Computed values

## zinc blende Sn0.5Si0.5, biaxial ε∥ = -1.5%, (111) plane
GFN1-xTB (tight binding) results
strain energy: 4.048 meV per atom
mean in-plane stress σ∥ (positive = tensile): -1.596 GPa

## CsCl-type CoSi [Pm-3m]
HSE06 hybrid DFT results
largest local spin magnetic moment μ_spin: 1.016 μ_B

## Ag1 Cr2 Te4 [Fd-3m]
GGA-PBEsol results
atomic volume: 25.6 Å³/atom
measured: volume 26.25 Å³/atom (diffraction)

## Nb1 O6 Sr2 Ti1 [P4/mmm], at 4 GPa
MACE-MPA-0 (machine-learned potential) results
atomic volume: 12.7 Å³/atom

## ordered Hf0.8Zr0.2Se2 [P-3m1]
rev-vdW-DF2 results
atomic volume: 25.2 Å³/atom

## AgCu2Al [R-3m], at 8 GPa
GGA-PBEsol results
calculated Eg: 0.00 eV

## I2 Zn1 [P4_2/nmc]
r²SCAN+D3(BJ) results
arithmetic mean of the Voigt and Reuss shear moduli: 8.63 GPa
isotropic Young's modulus in the Voigt–Reuss–Hill (VRH) scheme: 21.86 GPa
elastic stiffness coefficient c11: 49.35 GPa
elastic stiffness coefficient c12: 1.32 GPa
elastic stiffness coefficient c13: 8.67 GPa

## Ga3Al2As4Sb [R3m], +0.8% biaxial strain in the (0001) plane
GGA-PBEsol results
atomic volume: 24.3 Å³/atom

## N6 Nb5 Ta1 [C2/m], cell parameters taken from TaMo5N6
GGA-PBE results
density of states N(E) averaged over approximately EF ± 0.4 eV: 0.297 states/eV per atom

## InAl4Sb5 [R3m], at 2 GPa
r²SCAN+rVV10 results
atomic volume: 29.3 Å³/atom

## ordered Hf0.5Zr0.5N [P4/nmm], (110) in-plane biaxial strain of -3.6%, no out-of-plane cell relaxation
GGA-PBEsol results
strain energy: 76.66 meV per atom
mean in-plane stress σ∥ (positive = tensile): -32.64 GPa

## face-centered cubic Pt
GGA-PBEsol results
atomic volume: 15.0 Å³/atom
measured: volume 15.08 Å³/atom (diffraction)

## ZrN [P63/mmc]
LDA (VWN) results
calculated Eg: 0.00 eV
measured: ZrN (NaCl type, Fm-3m): band gap 0 eV (a metal, no gap)

## Fe4 Ni1 [Fmmm], (001) in-plane biaxial strain of +2%, no out-of-plane cell relaxation
GGA-PBEsol results
net magnetic moment μ: 1.99 μB/atom
measured: unstrained Fe0.8Ni0.2 (alloy): saturation moment per atom 2.22 μB

## F6 Nb1 Zr1 [Fm-3m], biaxial ε∥ = +0.5%, (111) plane
SevenNet-l3i5 (machine-learned potential) results
strain energy: 0.068 meV per atom
mean in-plane stress σ∥ (positive = tensile): 0.122 GPa

## Al2 Ga1 N4 Sc1 [Pm], biaxial ε∥ = +1.5%, (010) plane
GGA-PBE results
calculated lowest direct bandgap: 3.252 eV